At the DD-PBE0 level, ordered Zn₀.₅Cd₀.₅Se (Cm, no. 8) (external pressure of 1 GPa) shows a theoretical bandgap energy of 1.8 eV. In experiments on Zn0.5Cd0.5Se (alloy, F-43m) at ambient pressure, the band gap is 2.1 eV (experimental value quoted from Adachi's 2009 compilation).